C38H22 (P21/c): calculated and measured properties

Volume. Calculations give 10.53 Å³/atom with HSE06+D3, 10.45 Å³/atom with PET-OMat-S+D3(BJ) (machine-learned potential), 10.2 Å³/atom with r2SCAN+D3(BJ), 10.3 Å³/atom with r2SCAN+D4, 9.91 Å³/atom with PET-OMAD-S+D3(BJ) (machine-learned potential), 10.27 Å³/atom with rVV10 and 10.42 Å³/atom with PET-MAD-S 1.6+D3(BJ) (machine-learned potential). Experiment gives 10.64 Å³/atom (173 K, diffraction).